DFT results

LDA run on CsTlCl3 (space group Fm-3m) (remark: doubtful: the gap is so narrow that the bands may be inverted) finished: conduction-band effective mass = 0.19 m₀
HSEsol run on Ba2HfMnO6 (space group P4/mmm) (remark: not the ground state) finished: maximum local spin moment = 3.103 μB
HSE06@PBE run on rock salt KCl (space group Fm-3m) finished: calculated minimum vertical band gap = 6.329 eV [observed: band gap = 8.5 eV]
PBE run on CuAu-ordered AlGaAs₂ finished: frequency of the lowest Γ-point optical mode (negative values denote imaginary frequencies) = 87.24 cm^-1
LDA run on ZrMoH (space group Amm2) finished: cell volume per atom = 12.7 A^3/atom
PBE run on hexagonal PtLa₃ (space group P6₃/mmc) (remark: doubtful: it includes the strain energy of another functional's geometry) finished: heat of formation = -0.30 eV per atom
GFN1-xTB (tight binding) run on NbW2MoSe8 (space group Pmm2), +1.5% uniaxial strain along [001] finished: electronic density of states near the Fermi level (within about 0.4 eV) = 0.300 states/eV per atom, E_strained − E_unstrained = 1.811 meV/atom, longitudinal stress in uniaxial tension (+) or compression (−) = 1.993 GPa
PBE run on Pd3Pt (space group Pm-3m), on the lattice of Fe3Pt finished: electronic density of states near the Fermi level (within about 0.2 eV) = 1.584 states/eV per atom, mean magnitude of the group velocity on the Fermi surface = 3.289 10⁵ m/s, modulus of rigidity (Hill average) = 108.4 GPa, VRH-averaged elastic modulus E = 299.8 GPa, stiffness matrix element C11 = 506.4 GPa, stiffness matrix element C12 = 383.8 GPa
PBEsol run on tetragonal ZrO₂ (space group P4₂/nmc), uniaxial strain ε = -0.8% along [100] finished: lattice parameter c = 5.180 angstrom, mass per unit volume = 6.161 g cm⁻³, mean nearest-neighbor separation = 2.073 angstrom, shortest center-to-vertex distance in the Zr coordination polyhedron = 2.069 angstrom, first-shell Zr bond distance (max.) = 2.081 angstrom, strain averaged over the two transverse directions = 0.273 % [observed: unstrained ZrO2 (P42/nmc): a = 3.599, c = 5.159 Å (powder X-ray diffraction); unstrained ZrO2 (tetragonal, P42/nmc): density = 6.1 g/cm³ (theoretical density)]
LDA run on tetragonal TiS₂ (space group I-42d), at p = 0.5 GPa finished: calculated bandgap = 1.26 eV [observed: TiS2 (P-3m1): band gap = 0.3 eV (give or take 0.1, an indirect gap, at an unstated temperature, by angle-resolved photoemission, on a nearly stoichiometric sample)]
PET-OMat-S (machine-learned potential) run on rhombohedral Zn₅STe₄ (space group R3m) finished: bulk modulus K = 45 GPa
PBE run on orthorhombic Ni₃Fe₃Si₂ (space group Pmmm), +2% (100) biaxial strain finished: cell volume per atom = 11.2 A^3/atom
PET-MAD-S 1.6 (machine-learned potential) run on tetragonal SnPb₄S₃Te₂ (space group I4mm), uniaxial strain ε = -1% along [110] finished: cell volume per atom = 29.7 A^3/atom
PBE+U run on hexagonal In₆Ni₅Gd₇Ge₃ (space group P-6) finished: maximum local spin moment = 6.940 μB
PBE+U run on GdNi4B (space group P6/mmm) finished: heat of formation = -0.46 eV per atom
r²SCAN run on TiVWGe6 (space group P2) finished: electronic density of states near the Fermi level (within about 0.2 eV) = 0.438 states/eV per atom
PBEsol run on HfTiSi2O8 (space group I-4m2), +2.4% biaxial strain in the (001) plane, other dimensions held finished: hole effective mass (harmonic mean over directions) = 2.255 m₀
PBEsol run on SnGe (space group Pmma), -1.6% uniaxial strain along [100] finished: cell length a = 4.233 angstrom, b = 4.338 angstrom, lattice parameter c = 6.195 angstrom, mass per unit volume = 5.587 g cm⁻³, mean nearest-neighbor separation = 2.583 angstrom, shortest center-to-vertex distance in the Sn coordination polyhedron = 2.646 angstrom
PBEsol run on cubic AlRbO₂ (space group Fd-3m), +0.8% (001) biaxial strain finished: calculated bandgap = 3.31 eV
PBE run on rhombohedral AlGaSc₂N₄ (space group R3m), at p = 3 GPa finished: volumetric change = -1.383 %
revTPSS run on CaMgS2 (space group P4/mmm) finished: conduction-band effective mass = 0.34 m₀
PBE run on cubic Ga₆CrLaLu (space group F-43m) finished: net magnetization = 0.20 μB/atom
r²SCAN run on fcc Pd finished: electronic density of states near the Fermi level (within about 0.2 eV) = 2.076 states/eV per atom, mean magnitude of the group velocity on the Fermi surface = 2.897 10⁵ m/s, modulus of rigidity (Hill average) = 42.19 GPa, VRH-averaged elastic modulus E = 117.7 GPa, stiffness matrix element C11 = 214.9 GPa, stiffness matrix element C12 = 171.0 GPa [observed: shear modulus = 44 GPa (ultrasonic pulse-echo overlap), Young's modulus = 117 GPa (99.5% purity), C11 = 227.1 GPa (cubic, single crystal), C12 = 176.04 GPa (fcc, single crystal, 300 K, adiabatic)]
HSE06 run on zinc-blende SiGe (space group F-43m) finished: calculated bandgap = 1.06 eV [observed: Si0.5Ge0.5 (alloy, amorphous): optical gap = 1.43 eV (film, hydrogenated a-Si,Ge:H, about 50 at.% Ge, magnetron sputtered, Tauc plot)]
PBEsol run on hexagonal AgCl (space group P6₃mc) finished: energy relative to the rock-salt phase = 14.70 meV/atom
PET-OMat-S (machine-learned potential) run on hexagonal Mo₂CrTaN₄ (space group P-6m2), uniaxial strain ε = -2.25% along [11-20] finished: E_strained − E_unstrained = 7.726 meV/atom, longitudinal stress in uniaxial tension (+) or compression (−) = -11.38 GPa
SevenNet-l3i5 (machine-learned potential) run on trigonal TaSiC₂ (space group P3m1), uniaxial strain ε = -2.4% along [0001] finished: E_strained − E_unstrained = 5.370 meV/atom, longitudinal stress in uniaxial tension (+) or compression (−) = -5.774 GPa
MACE-MPA-0 (machine-learned potential) run on CrMnO4 (space group P21/m), +1.6% uniaxial strain along [001] finished: E_strained − E_unstrained = 1.306 meV/atom, longitudinal stress in uniaxial tension (+) or compression (−) = 2.505 GPa
PBEsol run on cubic FeMgZnH₆ (space group F-43m) finished: heat of formation = -0.19 eV per atom
EAM (force field) run on orthorhombic WTi (space group Cmmm), -3% (001) biaxial strain finished: cell volume per atom = 16.1 A^3/atom
PBEsol run on Ge3SiO8 (space group Cmmm), +3% biaxial strain in the (001) plane finished: calculated bandgap = 1.96 eV
LDA run on cubic SrBa₃Te₄ (space group Pm-3m), uniaxial strain ε = -1% along [110] finished: calculated minimum vertical band gap = 1.711 eV